Simulation summary

eulytite (Bi4Si3O12) was studied in r2SCANh, where its static dielectric constant equals 15. Experiment gives it a static permittivity of 13.7 (single crystal, dielectric measurement versus frequency).